Within G0W0 from HSE06, Ba2ZnSe3 [Pnma, #62] is found to have a minimum direct G0W0 band gap (HSE06 starting point) of 3.40 eV and an Eg^dir − Eg (HSE06+G0W0) of 0.00 eV.

Cd4ZnS5 [I-4, #82] was studied in G0W0 from HSE06, where its minimum direct G0W0 band gap (HSE06 starting point) equals 2.79 eV and its Eg^dir − Eg (HSE06+G0W0) equals 0.00 eV.

Ga2Si2O7 [C2/c] was studied in G0W0 from HSE06, where its minimum direct G0W0 band gap (HSE06 starting point) equals 7.80 eV and its Eg^dir − Eg (HSE06+G0W0) equals 0.00 eV.

Zn4O3S [Pmn2_1, #31] was studied in G0W0 from HSE06, where its minimum direct G0W0 band gap (HSE06 starting point) equals 3.42 eV and its Eg^dir − Eg (HSE06+G0W0) equals 0.00 eV.

Within G0W0 from HSE06, CaHgZn2S4 [I-42m] is found to have a minimum direct G0W0 band gap (HSE06 starting point) of 3.18 eV and an Eg^dir − Eg (HSE06+G0W0) of 0.00 eV.

Within G0W0 from HSE06, chalcopyrite CuGaSe2 is found to have a minimum direct G0W0 band gap (HSE06 starting point) of 1.29 eV and an Eg^dir − Eg (HSE06+G0W0) of 0.00 eV. Measurements on it find a band gap of 1.68 eV (chalcopyrite, 300 K).

Ca4N2S [Cmcm] was studied in G0W0 from HSE06, where its minimum direct G0W0 band gap (HSE06 starting point) equals 2.46 eV and its Eg^dir − Eg (HSE06+G0W0) equals 0.12 eV.

YSb3S6 [P2_1/m, #11] (start: HSE06) was studied in G0W0 from HSE06, where its minimum direct G0W0 band gap (HSE06 starting point) equals 1.83 eV and its Eg^dir − Eg (HSE06+G0W0) equals 0.00 eV.

Ag2InGaTe4 [I-4, #82] was studied in G0W0 from HSE06, where its minimum direct G0W0 band gap (HSE06 starting point) equals 1.32 eV and its Eg^dir − Eg (HSE06+G0W0) equals 0.00 eV. Experiment gives AgGa0.5In0.5Te2 (alloy, I-42d) a band gap of 1.14 eV (film, optical absorption).

Within G0W0 from HSE06, HgBeTe2 [I-42d, #122] is found to have a minimum direct G0W0 band gap (HSE06 starting point) of 2.22 eV and an Eg^dir − Eg (HSE06+G0W0) of 0.00 eV.

CuAu-ordered InGaP2 [P-4m2, #115] was studied in G0W0 from HSE06, where its minimum direct G0W0 band gap (HSE06 starting point) equals 1.99 eV and its Eg^dir − Eg (HSE06+G0W0) equals 0.00 eV. In experiments on Ga0.5In0.5P (alloy, F-43m), the band gap is 1.92 eV (298 K, totally disordered alloy, near 1:1 Ga:In).

Within G0W0 from HSE06, chalcopyrite LiInSe2 is found to have a minimum direct G0W0 band gap (HSE06 starting point) of 3.29 eV and an Eg^dir − Eg (HSE06+G0W0) of 0.00 eV. Measurements on LiInSe2 (Pna21) find a band gap of 2.86 eV.

Within G0W0 from HSE06, CdBe2Se3 [Fdd2, #43] is found to have a minimum direct G0W0 band gap (HSE06 starting point) of 3.98 eV and an Eg^dir − Eg (HSE06+G0W0) of 0.00 eV.

Al(IO3)3 [P6_3, #173] was studied in G0W0 from HSE06, where its minimum direct G0W0 band gap (HSE06 starting point) equals 6.32 eV and its Eg^dir − Eg (HSE06+G0W0) equals 0.08 eV.

Within G0W0 from HSE06, ZnSe is found to have a minimum direct G0W0 band gap (HSE06 starting point) of 3.00 eV and an Eg^dir − Eg (HSE06+G0W0) of 0.00 eV. As measured, it has a band gap of 2.6 eV (0 K).

Rb2AgVSe4 [Fddd] was studied in G0W0 from HSE06, where its minimum direct G0W0 band gap (HSE06 starting point) equals 2.64 eV and its Eg^dir − Eg (HSE06+G0W0) equals 0.19 eV.

Within G0W0 from HSE06, In4SnO7 [Pmn2_1, #31] is found to have a minimum direct G0W0 band gap (HSE06 starting point) of 3.77 eV and an Eg^dir − Eg (HSE06+G0W0) of 0.80 eV.

Within G0W0 from HSE06, Tl2Ge2Se5 [C2/c] is found to have a minimum direct G0W0 band gap (HSE06 starting point) of 2.74 eV and an Eg^dir − Eg (HSE06+G0W0) of 0.09 eV.

BaCdS2 [Pmc2_1, #26] (start: HSE06) was studied in G0W0 from HSE06, where its minimum direct G0W0 band gap (HSE06 starting point) equals 2.95 eV and its Eg^dir − Eg (HSE06+G0W0) equals 0.00 eV.

Cd2ZnSe2S [Cmc21] was studied in G0W0 from HSE06, where its minimum direct G0W0 band gap (HSE06 starting point) equals 2.48 eV and its Eg^dir − Eg (HSE06+G0W0) equals 0.00 eV.

Within G0W0 from HSE06, α-Al2O3 [R-3c, #167] is found to have a minimum direct G0W0 band gap (HSE06 starting point) of 10.00 eV and an Eg^dir − Eg (HSE06+G0W0) of 0.00 eV. In the lab, Al2O3 (R-3c) shows a band gap of 8.8 eV.

Ba2Ta2O7 [Cmcm, #63] was studied in G0W0 from HSE06, where its minimum direct G0W0 band gap (HSE06 starting point) equals 5.30 eV and its Eg^dir − Eg (HSE06+G0W0) equals 0.00 eV.

Within G0W0 from HSE06, Zn2SeS [P-4m2, #115] is found to have a minimum direct G0W0 band gap (HSE06 starting point) of 3.41 eV and an Eg^dir − Eg (HSE06+G0W0) of 0.00 eV.

zinc-blende ZnS [F-43m, #216] was studied in G0W0 from HSE06, where its minimum direct G0W0 band gap (HSE06 starting point) equals 4.04 eV and its Eg^dir − Eg (HSE06+G0W0) equals 0.00 eV. As measured, ZnS (F-43m) has a band gap of 3.68 eV (zincblende, 300 K).